formula; space group; case; theory; remark; result; experiment
orthorhombic Y5Ir2Pb; Fmmm; Sc_Y center (3-fold site), 1-in-20 replacement; PBEsol; -; "lattice constant a 10.85 Å; lattice constant b 10.88 Å; lattice constant c 13.42 Å; mean distance from the doped site to its 3 nearest neighbours 2.749 Å; change in volume per atom -0.791 %"; -
tetragonal Ta4WRu3; I4/mmm; Zr_Ta center, 1-in-16 replacement; r²SCAN; -; substitution energy -0.45 eV; -
monoclinic Tl4Cr2F2I3Cl3; C2; -; HSE06; -; electron effective mass 0.40 m_e; -
triclinic Y5Sc4In4; P-1; Zr_Sc center, 1-in-8 replacement; HSE06; doubtful: it includes the strain energy of another functional's geometry; substitution energy 0.33 eV; -
orthorhombic Tl4InI5; Immm; -; PBEsol; without LO-TO splitting; highest zone-center phonon 82 cm-1; -
rhombohedral CsRb2Ag3Bi2; R-3m; Zn_Ag center, 1-in-12 replacement; r2SCAN+D3(BJ)-ATM; doubtful; substitution energy 0.76 eV; -
Cs2CaI4; I4/mmm; (100) surface, 9.1 Å film; r²SCAN; -; electron affinity 1.37 eV; -
hexagonal molybdenum monoarsenide; P-6m2; -; PBEsol+DMFT; -; "largest lasting moment of a d shell in the paramagnet 0.064 μB; largest instantaneous moment of a d shell 1.747 μB; mass enhancement of the quasiparticles 1.116"; -
monoclinic LuInTe2; Cm; -; PBEsol; doubtful: it relaxed to a cell whose proportions differ from the given one's by over 8%; volume 31.2 Å³/atom; -
tetragonal ScSiGeTaO8; I-4m2; -; vdW-DF2; doubtful; electron effective mass 0.64 m_e; -
monoclinic La2YBiTe2; C2; -; PET-OMAD-S (machine-learned potential); -; "shear modulus (Hill average) 14.70 GPa; Young's modulus (Hill average) 40.63 GPa; energy of mixing from Y3BiTe2 and La3BiTe2 in the Immm structure 6.003 meV/atom; Poisson's ratio (Hill average) 0.382; longitudinal speed of sound in a polycrystal 3.269 km/s; transverse speed of sound in a polycrystal 1.430 km/s"; -
tetragonal YbCr2Si2; I4/mmm; (100) slab, thickness t = 3.7 Å; SevenNet-l3i5 (machine-learned potential); -; surface energy 1.66 J/m2; -
orthorhombic Zr2CoNi2PdGe3; Amm2; -; PET-OMat-S (machine-learned potential); -; formation energy -0.58 eV/atom; -
tetragonal MgAg2TiSe4; I-4; -; r²SCAN; -; elastic Debye temperature 170.8 K; -
tetragonal Rb2ZrClBr5; I4mm; Se_Cl center, 1-in-4 replacement; PBEsol; -; "net spin moment of the cell 1 μB; largest spin moment on one atom 0.477 μB"; -
monoclinic InGa5AlSb7; Cm; neutral V_Sb center (site 5 of 7), 42 atoms per supercell; r²SCAN; -; calculated gap between filled and empty levels 0.000 eV; -
hexagonal RuNi2Cu; P-6m2; (11-20) slab, thickness t = 5.1 Å; PBEsol; -; surface energy 2.71 J/m2; -
trigonal ordered Mg0.5Zn0.5S0.625Te0.375; P3m1; As_Te center (site 3 of 3), 1-in-9 replacement; MACE-MPA-0+D3(BJ) (machine-learned potential); -; substitution energy 1.00 eV; -
Cd4HgSeTe4; P1; -; Stillinger-Weber (force field); -; "transverse speed of sound in a polycrystal 1.788 km/s; elastic Debye temperature 186.2 K"; -
Ruddlesden-Popper Sr2TiO4; I4/mmm; Na substituting for Sr, 1 in 10; HSE06; -; "calculated widest gap near the Fermi level 3.117 eV; calculated gap between filled and empty levels 0.000 eV; net spin moment of the cell 0.995 μB; largest spin moment on one atom 0.170 μB"; undoped Sr2TiO4 (I4/mmm): band gap 3.52 eV (powder, 295 K, diffuse reflectance)
BaScP; P4/nmm; (100) surface, 10.5 Å film; LDA; -; work function 1.96 eV; -
cubic Fe13Ge3; Pm-3m; Li_Fe center (site 2 of 4), 1-in-26 replacement; SevenNet-l3i5 (machine-learned potential); -; substitution energy 0.73 eV; -
Cu2HfSe3; P21/m; -; r²SCAN; -; "hole mass (harmonic mean over directions) 0.420 m_e; median energy of the optical transitions 3.695 eV"; -
InSnSb; P63mc; -; PET-MAD-S 1.6 (machine-learned potential); -; volume 30.4 Å³/atom; -
tetragonal CrNbCN; P4/mmm; P_N center, 1-in-8 replacement; r²SCAN; -; substitution energy 2.57 eV; -
orthorhombic In2HfO5; Cmcm; -; vdW-DF-cx; doubtful: it includes the strain energy of another functional's geometry; formation energy -2.39 eV/atom; -
CsBaIrH6; F-43m; -; HSE06+SOC; -; "calculated widest gap near the Fermi level 3.765 eV; calculated gap between filled and empty levels 3.765 eV"; -
beta-bismuth tantalate; -; Zr_Bi center (site 2 of 2), 1-in-4 replacement; HSE06; doubtful: it includes the strain energy of another functional's geometry; substitution energy -4.06 eV; -
triclinic RbSbS2; P-1; (001) slab, thickness t = 11.5 Å; TM; doubtful: it includes the strain energy of another functional's geometry; surface energy 0.20 J/m2; -
RbBe2F5; C2; -; HSE06; -; "lattice constant a 8.204 Å; lattice constant b 4.602 Å; β of the conventional cell 93.19 °"; -
monoclinic Cs2SrZn2S4; C2/m; (010) slab, thickness t = 4.1 Å; HSE06; -; ionization potential 4.40 eV; -
tetragonal Ba2AgZn3In4; P-4m2; neutral In_Zn center (5-fold site), 30-atom cell, μ_i = μ_i(pure element); HSE06; doubtful: it includes the strain energy of another functional's geometry; formation energy -0.26 eV; -